{"compound": "TiCo3", "space_group": "R-3m", "method": "r2SCAN meta-GGA", "remark": "doubtful", "volume per atom [A^3/atom]": 12, "measured": "TiCo3 (Pm-3m): volume 11.38 Å³/atom (diffraction)"}
{"compound": "Pd2Fe2Co3", "space_group": "R3m", "method": "DFT (PBEsol)", "net magnetization [Bohr magnetons per atom]": 1.6}
{"compound": "CN2OSe2", "space_group": "P212121", "method": "HSE06+D3(BJ)", "remark": "doubtful: it includes the strain energy of another functional's geometry", "enthalpy of formation [eV atom⁻¹]": 0.5}
{"compound": "Zr6WPd", "space_group": "I4/mmm", "system": "in the unit cell of Nb6WPd", "method": "r2SCAN meta-GGA", "compression modulus [GPa]": 201}
{"compound": "In4Al3Sb7", "space_group": "R3m", "system": "R3m chemical order, 29% hetero-pairs", "method": "PET-OMat-S (machine-learned potential)", "lowest q = 0 optical phonon frequency ν_opt (minus sign if imaginary) [cm-1]": 20.99}
{"compound": "VGe2 (vanadium digermanide)", "space_group": "P6_222", "method": "r2SCAN meta-GGA", "remark": "doubtful: two programs disagree under PBEsol", "k at 589 nm": 3.023}
{"compound": "Ta2O5 (tantala)", "space_group": "C2/m", "system": "external pressure of 3 GPa", "method": "TM", "lowest photon energy hν with α ≥ 10 μm⁻¹ [eV]": 3.293, "reflectance (589 nm) [%]": 18.57, "index of refraction n for 589 nm light": 2.515, "k at 589 nm": 0.002, "index of refraction n for 193 nm light": 1.928, "k at 193 nm": 1.212, "measured": "Ta2O5 (phase not stated) at ambient pressure: refractive index 2.24 (single crystal, at 514.5 nm)"}
{"compound": "C34H20F4O2", "space_group": "P-1", "system": "at 1.5 GPa", "method": "r2SCAN+D3(BJ)", "longest C–X distance (X = first-shell neighbor) [Å]": 1.452, "volumetric change [%]": -8.078}
{"compound": "C14 TiCr2", "space_group": "P6_3/mmc", "system": "-2.25% (10-10) biaxial strain, out-of-plane dimension fixed", "method": "DFT-LDA", "near-Fermi-level density of states (DOS, window half-width ≈ 0.4 eV) [states/eV per atom]": 0.745}
{"compound": "RhAgNiAl5", "space_group": "P3m1", "system": "external pressure of 6 GPa", "method": "HSE06 hybrid DFT", "computed E_gap [eV]": 0.0}
{"compound": "Ta8Nb3", "space_group": "C2/m", "method": "SevenNet-l3i5 (machine-learned potential)", "Voigt–Reuss–Hill shear modulus [GPa]": 16.88, "E_Hill [GPa]": 49.21, "VRH Poisson's ratio": 0.457, "isotropic aggregate V_P [km/s]": 3.882, "shear sound speed (polycrystalline) [km/s]": 1.089, "Debye temperature Θ_D from the average sound velocity [K]": 140.3}
{"compound": "Ge3SeTe2", "space_group": "Pmmn", "system": "(100) biaxial strain, ε = +1%", "method": "HSE06 hybrid DFT", "volume per atom [A^3/atom]": 26}
{"compound": "BSb", "space_group": "P42/mnm", "system": "+2.4% shear strain between [110] and [001]", "method": "PBEsol+D3(BJ)", "harmonic average of the effective mass of holes over crystal directions [m_e]": 0.297, "strain energy per atom [meV atom⁻¹]": 2.419, "τ [GPa]": 1.750}
{"compound": "C10H6Cl2AuI4N2", "space_group": "P-1", "method": "HSE06+D3(BJ)", "remark": "doubtful: it includes the strain energy of another functional's geometry", "enthalpy of formation [eV atom⁻¹]": 0.0}
{"compound": "KAgO2", "space_group": "Pmmm", "method": "r2SCAN meta-GGA", "m_e* [m_e]": 0.77}
{"compound": "Na5AuCl4", "space_group": "C2/m", "method": "DFT (PBEsol)", "computed direct band gap [eV]": 2.811}
{"compound": "SnPt3S4Se4", "space_group": "P3m1", "system": "external pressure of 2 GPa", "method": "SCAN", "near-Fermi-level density of states (DOS, window half-width ≈ 0.4 eV) [states/eV per atom]": 0.118}
{"compound": "Zr4HfWN6", "space_group": "C2/m", "method": "PET-OMat-S (machine-learned potential)", "Voigt–Reuss–Hill shear modulus [GPa]": 72.13, "E_Hill [GPa]": 186.3, "VRH Poisson's ratio": 0.292, "isotropic aggregate V_P [km/s]": 5.441, "shear sound speed (polycrystalline) [km/s]": 2.951, "Debye temperature Θ_D from the average sound velocity [K]": 411.2}
{"compound": "CoRh2Se2O2", "space_group": "Imma", "method": "DFT (PBEsol)", "enthalpy of formation [eV atom⁻¹]": -0.4}
{"compound": "SrMg2Ir4Si4", "space_group": "I-42m", "system": "-1% uniaxial strain parallel to [100]", "method": "SCAN", "near-Fermi-level density of states (DOS, window half-width ≈ 0.4 eV) [states/eV per atom]": 0.386}
{"compound": "Co2Ni3", "space_group": "Immm", "system": "in the unit cell of Rh2Ni3", "method": "PBEsol+DMFT", "computed E_gap [eV]": 0.0}
{"compound": "SnPbCd6Se6Te2", "space_group": "Pm", "system": "in the unit cell of SnPbGe6Se6Te2", "method": "r2SCAN meta-GGA", "computed E_gap [eV]": 0.0}
{"compound": "C3H9IPb", "space_group": "P21/m", "method": "SG4", "remark": "doubtful: it includes the strain energy of another functional's geometry", "enthalpy of formation [eV atom⁻¹]": -0.1}
{"compound": "C18H12N6NiS4", "space_group": "P-1", "system": "external pressure of 4 GPa", "method": "r2SCAN+D3(BJ)", "computed E_gap [eV]": 1.1}